{"formula": "rhombohedral cadmium tin nitride (CdSnN2)", "sg": "R3m, No. 160", "case": "cell parameters taken from ZnSnN2", "xc": "LDA", "calculated bandgap [eV]": 0.00}
{"formula": "ScGaN2", "sg": "P3m1", "xc": "HSE06", "calculated bandgap [eV]": 3.11}
{"formula": "tetragonal BaCaS6W2", "sg": "P4/mmm, No. 123", "case": "cell parameters taken from SrCaW2S6", "xc": "GGA-PBEsol", "calculated bandgap [eV]": 0.00}
{"formula": "tetragonal InN2Sc", "sg": "P-4m2, No. 115", "case": "-0.5% biaxial strain parallel to (001)", "xc": "GW (G0W0@PBE)", "calculated bandgap [eV]": 2.06}
{"formula": "TiMoS4", "sg": "P-6m2", "case": "at 2 GPa", "xc": "GFN1-xTB (tight binding)", "remark": "doubtful: the gap is so narrow that the bands may be crossed or inverted", "calculated bandgap [eV]": 0.11}
{"formula": "orthorhombic AlO6TlZr2", "sg": "Amm2, No. 38", "xc": "HSE06@PBE", "calculated bandgap [eV]": 3.83}
{"formula": "monoclinic Cl6PbSi", "sg": "C2, No. 5", "case": "under uniaxial strain of -2.4% in the [100] direction", "xc": "HSE06@PBE", "calculated bandgap [eV]": 4.52}
{"formula": "Mg6S3SeTe2", "sg": "Pmm2", "xc": "LDA", "calculated bandgap [eV]": 1.72}
{"formula": "HgSiN2", "sg": "I-42d", "case": "at 2.5 GPa", "xc": "HSE06@PBE", "calculated bandgap [eV]": 1.70}
{"formula": "Hf2Ti3NbN6", "sg": "Cm", "xc": "GGA-PBEsol", "calculated bandgap [eV]": 0.00}
{"formula": "rhombohedral MoNbS4", "sg": "R3m, No. 160", "case": "under uniaxial strain of -0.8% in the [1-100] direction", "xc": "LDA", "calculated bandgap [eV]": 0.00}
{"formula": "HfSSe", "case": "sheet", "xc": "WC", "calculated bandgap [eV]": 0.70}
{"formula": "CuAu-ordered GaInP2", "sg": "P-4m2, No. 115", "case": "+2% (001) biaxial strain, out-of-plane dimension fixed", "xc": "LDA", "calculated bandgap [eV]": 0.73, "measured": "unstrained GaInP2 (alloy, F-43m): band gap = 1.9 eV (295 K)"}
{"formula": "GaAlAs2", "sg": "Cm", "case": "-1.6% uniaxial strain along [100]", "xc": "GGA-PBEsol", "calculated bandgap [eV]": 1.05}
{"formula": "half-Heusler LiMgP", "sg": "F-43m", "case": "-0.5% uniaxial strain along [110]", "xc": "GW (G0W0@PBE)", "calculated bandgap [eV]": 2.31, "measured": "unstrained LiMgP (cubic MgAgAs type (C1b, half-Heusler), F-43m): band gap = 2.3 eV (powder, 300 K, UV-Vis diffuse reflectance)"}
{"formula": "orthorhombic Mo3NbSe8", "sg": "Pmm2, No. 25", "case": "under uniaxial strain of -3% in the [001] direction", "xc": "r2SCAN+D3(BJ)", "calculated bandgap [eV]": 0.00}
{"formula": "tetragonal Ba3HfO5", "sg": "I4/mcm, No. 140", "xc": "HSEsol", "calculated bandgap [eV]": 3.83}
{"formula": "trigonal As5GaIn5P", "sg": "P3m1, No. 156", "case": "+1.5% biaxial strain parallel to (0001)", "xc": "HSE03", "calculated bandgap [eV]": 0.28}
{"formula": "monoclinic Al3BN6Sc2", "sg": "Cm, No. 8", "xc": "GGA-PBE", "calculated bandgap [eV]": 2.55}
{"formula": "monoclinic Br2Cl2Nb", "sg": "Cm, No. 8", "case": "P = 6 GPa", "xc": "PBE0@PBE", "calculated bandgap [eV]": 2.24}
{"formula": "trigonal MoSe2Te2W", "sg": "P3m1, No. 156", "case": "+1.5% biaxial strain parallel to (0001)", "xc": "HSE06", "calculated bandgap [eV]": 0.88}
{"formula": "10H-zinc monosulfide", "sg": "P63mc, No. 186", "xc": "PBE+D3(BJ)", "calculated bandgap [eV]": 2.20, "measured": "ZnS (phase not stated): band gap = 3.66 eV (300 K)"}
{"formula": "cubic Na2NbO6Ta", "sg": "Fm-3m, No. 225", "xc": "GGA-PBEsol", "calculated bandgap [eV]": 1.90}
{"formula": "rhombohedral Bi2FeLaO6", "sg": "R3, No. 146", "xc": "LDA", "calculated bandgap [eV]": 1.15}
{"formula": "monoclinic digallium trisulfide (Ga2S3)", "sg": "Cc, No. 9", "case": "cell parameters taken from Ga2Se3", "xc": "LDA", "remark": "doubtful", "calculated bandgap [eV]": 1.52, "measured": "unstrained Ga2S3 (α): optical gap = 2.85 eV (300 K)"}
{"formula": "orthorhombic O5SnW", "sg": "Pmn21, No. 31", "case": "+3% strain along the [100] axis, no transverse cell relaxation", "xc": "GGA-PBE", "calculated bandgap [eV]": 0.83}
{"formula": "Cd3ZnS3Se", "sg": "Ima2", "xc": "r²SCAN", "calculated bandgap [eV]": 1.43}
{"formula": "BiSeI", "sg": "Pnma", "case": "on the lattice of BiSI", "xc": "PBEsol+D3", "calculated bandgap [eV]": 1.32, "measured": "unstrained BiSeI (Pnma): band gap = 1.31 eV (single crystal, optical measurement)"}
{"formula": "tetragonal Ba2O6SnTi", "sg": "P4/mmm, No. 123", "xc": "AM05", "calculated bandgap [eV]": 1.83}
{"formula": "B2 MnPd", "case": "+3% biaxial strain parallel to (110)", "xc": "GGA-PBEsol", "calculated bandgap [eV]": 0.00, "measured": "unstrained MnPd (P4/mmm): band gap = 0 eV (metallic, no gap)"}
{"formula": "LaSi2", "sg": "P4332", "xc": "GGA-PBE", "calculated bandgap [eV]": 0.00, "measured": "LaSi2 (tetragonal, I41/amd): band gap = 0 eV (a metal, no gap)"}
{"formula": "orthorhombic Na2O3Ti", "sg": "Immm, No. 71", "xc": "GGA-PBEsol", "calculated bandgap [eV]": 1.37}